TiMo2 in Fmmm was studied in GGA-PBE, where its density equals 8.326 g/cm^3, its mean distance to the closest neighbouring atom equals 2.700 Å, its a-axis length equals 3.156 Å, its b-axis length equals 4.563 Å, its cell parameter along the c axis equals 13.28 Å and its average distance from the Ti site to its 8 nearest neighbors equals 2.756 Å.
NaLaSn₂O₆ in I4̄2m, No. 121 (+2% equibiaxial strain in (110), other strain components zero) was studied in MACE-MPA-0 (machine-learned potential), where its strain-induced change in total energy equals 10.80 meV atom⁻¹ and its average in-plane stress (σxx + σyy)/2 (tensile > 0) equals 6.183 GPa.
Ti₃Pd₃Ga₂B in Amm2, No. 38 was studied in GGA-PBE, where its DOS within ~0.2 eV of EF equals 0.683 states/eV per atom.
Within MACE-MPA-0+D3(BJ) (machine-learned potential), ordered Ta₀.₅Nb₀.₅Sb in Imm2, No. 44 (remark: without LO-TO splitting) is found to have a highest phonon wavenumber at q = 0 (without LO–TO splitting) of 234 cm-1.
AlSc₄InN₆ in C2/m, No. 12 was studied in HSE, where its calculated band gap equals 2.1 eV.
Within LDA, NaTl-type LiGa is found to have a DOS within ~0.2 eV of EF of 0.184 states/eV per atom and an average band velocity magnitude at EF of 5.541 10⁵ m/s.
ordered Sn₀.₂₅Si₀.₂₅Ge₀.₅ in P3m1, No. 156 (-2.4% uniaxial strain parallel to [112̄0]) was studied in r²SCAN, where its volume per atom equals 25 Å³ per atom.
Within PBE0, ordered Hg₀.₅Cd₀.₅Se₀.₅Te₀.₅ in P3m1, No. 156 (using the HgZnSeTe cell parameters) is found to have a calculated direct gap Eg,dir of 1.271 eV.
Within GGA-PBEsol, nickel monoxide in P4₂/mmc, No. 131 (-1% uniaxial strain parallel to [100]) (remark: without LO-TO splitting) is found to have a highest phonon wavenumber at q = 0 (without LO–TO splitting) of 672 cm-1. In experiments on unstrained NiO (R-3m), the highest zone-centre phonon is 398.6 cm⁻¹ (295 K, infrared reflectivity).
BaMn2Bi2 in I4/mmm (+3.6% biaxial strain in the (100) plane, other dimensions held) was studied in r²SCAN, where its magnetic moment per atom equals 0.0 μB per atom.
Co₄NiIrCu₂ in P2/m, No. 10 was studied in GGA-PBEsol, where its volume per atom equals 11 Å³ per atom.
Pb₂SnTiO₆ in P2₁/c, No. 14 ((001) biaxial strain, ε = +3%) was studied in GGA-PBEsol, where its conduction-band effective mass equals 0.49 m0.
Within GGA-PBEsol, Nb2PtPdSi2 in Pmn21 is found to have a DOS within ~0.4 eV of EF of 0.572 states/eV per atom.
Within WC, InGaScAlSe₆ in R3, No. 146 (remark: doubtful) is found to have a conduction-band effective mass of 0.15 m0.
Ti₃InN₄ in Pm3̄m, No. 221 (using the Hf₃InN₄ cell parameters) was studied in MACE-MPA-0 (machine-learned potential), where its polycrystalline longitudinal sound velocity equals 6.455 km s⁻¹, its polycrystalline transverse sound velocity equals 3.693 km s⁻¹ and its Debye temperature ΘD from the average sound velocity equals 534.3 K.
K₄AsF in R3̄m, No. 166 was studied in SevenNet-0 (machine-learned potential) (remark: doubtful: it relaxed to a cell whose proportions differ from the given one's by over 8%), where its wavenumber of the lowest-lying optical phonon at the Brillouin zone centre (negative if imaginary) equals -132.3 cm-1.